Calculated properties

BaGeZn [P63/mmc, hexagonal]; r2SCAN meta-GGA; magnetic moment per atom 0.00 μ_B/atom
K3Be2F7 [C2]; r²SCAN+rVV10; volume per atom 14.4 Å³/atom
BeCsTe3Y [Cmcm, orthorhombic]; r2SCAN meta-GGA; volume per atom 35.8 Å³/atom
Os2Be7Si2B [R3m]; r2SCAN meta-GGA; magnetic moment per atom 0.00 μ_B/atom
barium samarium tantalate [R-3, rhombohedral]; r²SCAN, harmonic; lowest zone-centre optical mode frequency calculated with r2SCAN (negative if imaginary) 21 cm^-1; r2SCAN frequency of the highest-lying Γ phonon before the LO-TO correction 807 cm^-1; lowest r2SCAN phonon frequency at zone-boundary points q = G/2 (negative if imaginary) 58 cm^-1; r²SCAN minimum phonon frequency (negative if imaginary, otherwise set to 0) 0 cm^-1; r²SCAN maximum phonon frequency ω_max 807 cm^-1; mode-averaged phonon frequency ω_avg from the r2SCAN meta-GGA 270 cm^-1
SnGeI4 [Pmm2]; r2SCAN meta-GGA; electron band mass 0.22 mₑ
orthorhombic lanthanum lutetium oxide, temperature: 300; Boltzmann equation in PET-MAD, on a structure that the potential relaxed and DFT didn't; relative coherence contribution to the lattice thermal conductivity at 300 K (BTE, machine-learned potential) 15 %; four-phonon scattering rate normalized to the total rate for heat-carrying phonons at 300 K (BTE with MLP force constants) 10 %; cutoff MFP giving half of the total lattice thermal conductivity at 300 K by the BTE with a machine-learned force field 26.6 nm
PdPtSi2 [Pmn21], element: Pt; r²SCAN, initial state alone; mean initial-state EB(Pt 4f7/2) 72.27 eV; initial-state ΔEB of Pt 4f7/2 (max − min over sites) 0.00 eV
Bi2BrISr2 [P4/nmm, tetragonal]; r2SCAN meta-GGA; minimum ħω_p over polarizations 0.31 eV; α_sol (flat surface) 40 %; Q_LSP (−ε′/ε″) at 633 nm 1.05; R at 633 nm 69 %; daylight transmittance at a film thickness of 10 nm 86 %
indium telluride chloride [Pnnm, orthorhombic]; r²SCAN+rVV10; electron density-of-states effective mass 0.27 mₑ; lightest principal electron mass 0.18 mₑ; heaviest principal electron mass 0.39 mₑ; vertical energy gap from the conduction band edge to the next band up 0.52 eV; hole DOS mass 2.02 mₑ; effective hole mass mh* along the direction of smallest mass 0.70 mₑ
Au5Ca4Ge3 [Cm, monoclinic]; r²SCAN with spin-orbit coupling; average spin splitting at the Fermi level (r2SCAN) 90 meV
IrP3Si3 [P1, triclinic]; r2SCAN meta-GGA; r2SCAN-calculated ε_inf 15.39
LiNSr [P4/nmm, tetragonal], start: r²SCAN; G0W0@r²SCAN; lowest direct Eg^QP (G0W0 from r2SCAN) 1.97 eV; smallest vertical gap minus band gap by single-shot GW on r2SCAN orbitals 0.00 eV
CaHSeI [Pnma]; r²SCAN+rVV10; largest Brillouin scattering figure of merit n⁷p²/ρv 623.8 10⁻⁹ m² s/kg; mean refractive index change per unit pressure 37.57 10⁻³ per GPa; maximum stress-optic constant C 19 per TPa; maximum M2 (longitudinal acoustic mode) 70.2 10⁻¹⁵ s³/kg
In2O9Te3 [Pnma, orthorhombic]; r2SCAN meta-GGA; ρ_calc 6.13 g/cc; E_compound − E_competing phases -29 meV atom⁻¹; cohesion energy 4.04 eV per atom
La2MgTiO6 [Pmma]; r2SCAN meta-GGA (remark: without LO-TO splitting); highest Γ-point phonon frequency 738 cm^-1 [lab value: La2MgTiO6 (P21/c): highest zone-centre phonon = 722.2 cm⁻¹ (powder, Raman)]